Calculated properties

With DFT (PBEsol), we obtain for tetragonal Mn3CoFe6Ni6 in No. 107 a density of electronic states g(E) within roughly 0.4 eV on either side of the Fermi level of 1.249 states/eV per atom, a degree of spin polarisation around EF of 8.41 % and a largest local spin magnetic moment μ_spin of 2.929 μ_B.
With MACE-MPA-0 (machine-learned potential), we obtain for orthorhombic CsPbBr3 in Pnma (-2% uniaxial strain along [001]) a cell volume per atom of 41 Å^3/atom. In the lab, unstrained CsPbBr3 (Pnma) shows a volume of 39.83 Å³/atom (diffraction).
Calculations on Mg2C3 in Pnnm (at 12 GPa) with PBEsol+D3(BJ) yield an electron effective mass m* of 0.43 m0.
Calculations on β-BeO with hybrid DFT (HSE06) yield a theoretical E_gap of 9.2 eV. When BeO (P63mc) is measured, the band gap is 10.4 eV.
With r2SCAN+D3(BJ)-ATM, we obtain for monoclinic C10H4Cl2N4Se4 in No. 14 a heat of formation of 0.1 eV atom⁻¹.
With HSEsol, we obtain for GeCN2 in P63/mmc a theoretical E_gap of 0.8 eV.
Calculations on hexagonal TiZnAl in No. 194 (ε_[1-100] = -2%, uniaxial) with DFT (PBEsol) (remark: doubtful) yield a density of electronic states g(E) within roughly 0.2 eV on either side of the Fermi level of 0.507 states/eV per atom.
With MS2, we obtain for rhombohedral ordered Ba0.5Ca0.5F in No. 166 (remark: doubtful: it includes the strain energy of another functional's geometry) a heat of formation of -2.8 eV atom⁻¹.
Calculations on orthorhombic NiPtSi4 in No. 18 with rMS-RPBEl yield a cell volume per atom of 15 Å^3/atom.
With rVV10, we obtain for tetragonal Ca2FeO3Br in No. 129 (remark: not the ground state) a cell volume per atom of 16 Å^3/atom.
With DFT (r2SCAN), we obtain for tetragonal MoSiC2 in No. 115 (at 2.5 gigapascals) a unit-cell edge length a of 3.117 Å, a lattice parameter c of 4.783 Å, a theoretical density of 5.290 g/cm^3, an average nearest-neighbour interatomic distance of 1.932 Å, a smallest first-neighbour distance of carbon of 1.897 Å and a maximum first-shell bond length around carbon of 2.036 Å.
With DFT (r2SCAN), we obtain for RbMgCuTe2 in I-4m2 a Hill shear modulus of 12.91 GPa, a polycrystalline Young's modulus (Hill) of 33.04 GPa, a second-order elastic constant C11 of 60.51 GPa, a second-order elastic constant C12 of 8.26 GPa and a second-order elastic constant C13 of 13.29 GPa.